HSE06 predicts that B1 NaH has a calculated minimum direct band gap of 5.84 eV.

r²SCAN+D3 gives TiTeCl₃F₅ in Cm, #8 a shear modulus G of 9 GPa and a modulus of elasticity of 23 GPa.

r2SCAN gives ZnGa₂GeN₄ in Pmn2₁, #31 (temperature: 300) a κ_L along the highest-κ direction at 300 K (r2SCAN, BTE) of 93.61 W/(m·K), an isotopically pure average lattice thermal conductivity at 300 K (r2SCAN, BTE) of 98.40 W/(m·K), a 4-phonon to total scattering rate ratio for heat-carrying modes (phonon BTE, r2SCAN, 300 K) of 3.6 %, a Λ at κ_cum/κ_L = 0.5 (r2SCAN phonon BTE, 300 K) of 552.6 nm, a lattice contribution to the thermal conductivity along a at 300 K (Boltzmann transport, r2SCAN functional) of 87.95 W/(m·K) and a b-axis lattice thermal conductivity at 300 K from the Boltzmann transport equation with r2SCAN of 88.68 W/(m·K).

HSE06, on the structure from r²SCANh gives rhombohedral perovskite LaAlO₃ an ion-clamped dielectric constant from the HSE06 hybrid functional of 4.18. Experiment gives it an electronic permittivity of 4.51 (perovskite, single crystal, FTIR reflectivity with factorized TO-LO fit).